Simulation summary

crystal; space group; system; method; remark; work function [eV]; expt.
Hf5NbC6 (010); C2/m; 14.7 Å slab; PW91; -; 3.0; -
delafossite CuRhO2 (10-10); -; 3.5 Å slab; DFT (PBE); -; 5.4; -
PtNi4Al5 (110); P4/mmm; 8.2 Å slab; DFT (PBEsol); -; 4.8; -
pyrite-type PtSb2; Pa-3; (111) surface, 7.5 Å film; DFT (PBEsol); doubtful: the cell's symmetry or starting geometry may have kept it from a lower structure; 4.6; -
MgAu2PbSn2; R3m; (11-20) surface, 6.9 Å film; r2SCAN meta-GGA; -; 4.1; -
TiTaSi4; Amm2; (010) surface, 7.1 Å film; DFT (PBEsol); -; 4.7; -
Sn2S3Se; -; antimony substitutional on tin (Sb(Sn)) (next to 5 S and 1 Se) in a sheet, 1 in every 12 substituted; r2SCAN meta-GGA; -; 5.6; -
3R-NbS2; R3m; sheet, 2 layers; rev-vdW-DF2; -; 6.3; -
W2Se3S; -; As substituting for S in a sheet, 25% As; r2SCAN meta-GGA; doubtful; 5.3; -
TiMoN2; P-3m1; (10-10) surface, 7.4 Å film; DFT (PBEsol); -; 4.5; -
TiNbCu2 (110); P4mm; 4.4 Å slab; r2SCAN meta-GGA; -; 4.2; -
La2PtAu (010); Amm2; 5.9 Å slab; DFT (PBEsol); -; 3.3; -
iron (Fe); Fm-3m; (111) facet, 5.9 Å slab; WC; doubtful; 5.3; Fe (bcc, Im-3m): work function 4.81 eV (single crystal, (111) face, photoemission)
β-nickel hydride (001); -; 11.2 Å slab; WC; -; 4.9; -
Ca2SnGe (010); Amm2; 9.3 Å slab; r2SCAN meta-GGA; -; 3.5; -
delta′-dititanium nitride (110); -; 4.4 Å slab; DFT (PBEsol); -; 3.3; -
LuLaTe6; -; two-dimensional (2D) nanosheet; DFT (PBE); doubtful; 4.9; -
GST124 (GeSb2Te4); R3m; two-dimensional (2D) nanosheet, 2-layer slab; DFT-LDA; doubtful; 5.4; -
MgHf2N3I (110); P4/mmm; 11.2 Å slab; DFT-LDA; -; 4.9; -
PtNiGeSi (010); Pmc2_1; 5.9 Å slab; DFT (PBE); -; 4.5; -
Mn2SiGe (100); P2_1; 4.6 Å slab; DFT (PBE); -; 4.4; -
NiAs-type TiAs; P63/mmc; (11-20) surface, 7.2 Å film; DFT (PBE); -; 4.3; -
Rh3Si2 (0001); P-3m1; 15.1 Å slab; DFT (PBEsol); -; 4.7; -
body-centered cubic gold (110); -; 11.5 Å slab; DFT (PBEsol); -; 5.3; Au (fcc, Fm-3m): work function 5.37 eV ((110) face)
IrPtGeSi (110); Pmc2_1; 9.3 Å slab; DFT-LDA; -; 4.8; -
PdAuSn8 (010); C222; 17.7 Å slab; DFT (PBE); -; 4.0; -
Y4AgHg2In (11-20); R-3m; 12.9 Å slab; r2SCAN meta-GGA; -; 3.7; -
AlCu; -; film, in (11-20) orientation,, approx. thickness 10 Å, Sn instead of the outermost Al; LDA+SOC; -; 4.5; -
tantalum mononitride (TaN); -; film, in (10-10) orientation,, approx. thickness 8 Å, W instead of the outermost Ta; DFT (PBE); -; 4.5; -
hafnium pentatelluride (HfTe5); -; sulfur substitutional on tellurium (S(Te)) (next to 2 Hf and 1 Te) in a sheet, x_S = 5%; DFT (PBE); -; 4.5; -
VCoAg (100); Imm2; 5.9 Å slab; PW91; doubtful; 4.2; -
Hf2RuNi (110); P4/mmm; 4.5 Å slab; DFT (PBEsol); -; 3.6; -